Crystal & Symmetry & Case & Functional & Remark & Calculated band gap E$_g$ [eV] & observed \\
\hline
Ga4P3As & P3m1 & +1% biaxial strain in the (11-20) plane, other dimensions held & HISS & - & 2.1 & GaP0.75As0.25 (alloy, F-43m): band gap = 2.12 eV (300 K, indirect, single-crystal epitaxial film, optical measurement) \\
hafnia & Pca2$_1$, #29 & -1% [010] uniaxial strain & mBJ & - & 6.1 & unstrained HfO2 (phase not stated): band gap = 5.8 eV (approximate) \\
zinc gallium selenide & P$\bar{4}$2m, #111 & - & hybrid DFT (HSE06) & - & 2.2 & ZnGa2Se4 (defective stannite, I-42m): band gap = 2.44 eV (single crystal, 0 K, temperature-dependent optical absorption) \\
4H-zinc sulphide & - & - & hybrid DFT (HSE06) & - & 3.5 & band gap = 3.85 eV (4H) \\
Cu$_2$IrFe & P4mm, #99 & - & DFT (r2SCAN) & not the ground state & 0.0 & - \\
CdMg$_2$O$_3$ & Immm, #71 & - & DFT (r2SCAN) & - & 2.4 & - \\
InAl$_2$AsBi$_2$ & P3m1, #156 & in the InAl$_2$AsSb$_2$ lattice & hybrid DFT (HSE06) & - & 0.0 & - \\
Ge$_3$S$_3$SeTe$_2$ & P31m, #157 & - & HSE06+D3(BJ) & - & 0.0 & - \\
Al$_2$In$_2$NP$_3$ & Amm2, #38 & in the In$_2$Al$_2$NAs$_3$ lattice & rSCAN & - & 0.0 & - \\
Sr2IrBiO6 & P-1 & on the lattice of Ba2IrBiO6 & hybrid DFT (HSE06) & doubtful & 0.9 & - \\
Cu$_5$Ag & P$\bar{6}$2m, #189 & - & BEEF-vdW & - & 0.0 & - \\
Sn$_4$Ge$_7$Si & P3m1, #156 & -1% (0001) biaxial strain & MS2 & - & 0.0 & - \\
GaIn$_2$As$_2$Sb & P3m1, #156 & ε = +1.6% along [0001], all other strain components zero & TM & doubtful: the cell isn't fully relaxed & 0.0 & - \\
SnSi$_3$Ge$_6$ & Cm, #8 & - & MGGAC & - & 1.0 & - \\
Cd3Nd & Fm-3m & - & hybrid DFT (HSE06) & not the ground state & 0.0 & - \\
Hf4ZnGeC2 & P-6m2 & on the lattice of Hf4AuGeC2 & hybrid DFT (HSE06) & - & 0.0 & - \\